Computed values

indium monosulfide, two-dimensional crystal, 2L, θ = 180°, S atop In
functional: PBE+D3(BJ)
IP: 6.1 eV

MnP-type palladium monosilicide
functional: LAK
calculated band gap E_g: 0.0 eV
measured: band gap 0 eV (B31, a metal, no gap)

B2DyIr3 [#191]
functional: PBEsol
mean atomic volume: 13 Å3/atom

ordered Cd0.5Hg0.5Te [#3], superlattice period 1 + 1
functional: PBE
mean atomic volume: 32 Å3/atom

cubic AlLaO3
functional: mBJ
remark: doubtful
hole eff. mass (directional harmonic avg.): 1.740 m0

BiGeSbTe4, two-dimensional crystal, parallel-stacked bilayer, Te on top of Ge
functional: rev-vdW-DF2
lattice constant a: 4.275 angstrom
average nearest-neighbour interatomic distance: 3.003 angstrom
height difference Δz between the highest and lowest atoms: 25.59 angstrom
center-to-center interlayer distance: 14.37 angstrom

tantalum carbide [#189]
functional: LAK
mean atomic volume: 12 Å3/atom
measured: TaC (Fm-3m): volume 11.04 Å³/atom (diffraction)

Ag2InSn [#13], superlattice period 4 + 4
functional: PBEsol
mean separation ⟨d⟩ between indium and its 12 closest neighbors: 3.072 angstrom
mean separation ⟨d⟩ between tin and its 12 closest neighbors: 3.109 angstrom

WSeTe, sheet
functional: PBE+D3(BJ)
lattice constant a: 3.396 angstrom
average nearest-neighbour interatomic distance: 2.608 angstrom
height difference Δz between the highest and lowest atoms: 3.516 angstrom

C4LaNi2Y [#25], superlattice period 2 + 2
functional: r2SCAN+rVV10
DOS within ~0.4 eV of E_F: 0.349 states/eV per atom

AgGa2LiO4 [#156], superlattice period 2 + 2
functional: SevenNet-0 (machine-learned potential)
mean atomic volume: 13 Å3/atom

AlNTi2 MAX phase
functional: PBE
mean atomic volume: 13 Å3/atom

AsGa3PSb [#44]
functional: PBEsol
remark: doubtful: the gap is so narrow that the bands may be inverted
hole eff. mass (directional harmonic avg.): 0.065 m0

cubic hafnium oxide [#225]
functional: PBEsol
hole eff. mass (directional harmonic avg.): 0.707 m0

GaIn2Se4, two-dimensional crystal
functional: LDA
remark: doubtful: it includes the strain energy of another functional's geometry
formation energy per atom: -0.4 eV atom⁻¹

Cl8HfSn [#2], superlattice period 2 + 2
functional: PET-OMAD-S+D3(BJ) (machine-learned potential)
bulk modulus: 14 GPa

B2InO6Sc [#148], superlattice period 1 + 1
functional: MACE-MPA-0 (machine-learned potential)
bulk modulus: 150 GPa

vanadium disulfide, two-dimensional crystal, 2L, θ = 180°, S atop V
functional: LDA
remark: doubtful
E_vac − E_F: 6.3 eV

ordered Cd0.25Hg0.25Zn0.5S [#156], superlattice period 1 + 1
functional: LDA
calculated band gap E_g: 0.6 eV

BaAuBi [P63/mmc]
functional: RPBE
mean atomic volume: 35 Å3/atom
measured: volume 31.84 Å³/atom (diffraction)

Hf2ZrTiO8 [P-4m2], 1 + 1 superlattice
functional: PBE
electron effective mass: 1.28 m0

AlInN3Sc [#44]
functional: PBE
mean atomic volume: 11 Å3/atom

hcp titanium
functional: PBEsol
mean atomic volume: 17 Å3/atom
measured: volume 17.66 Å³/atom (diffraction)

zinc indium sulfide, two-dimensional crystal
functional: r2SCAN+D3(BJ)
remark: doubtful: it includes the strain energy of another functional's geometry
formation energy per atom: -0.7 eV atom⁻¹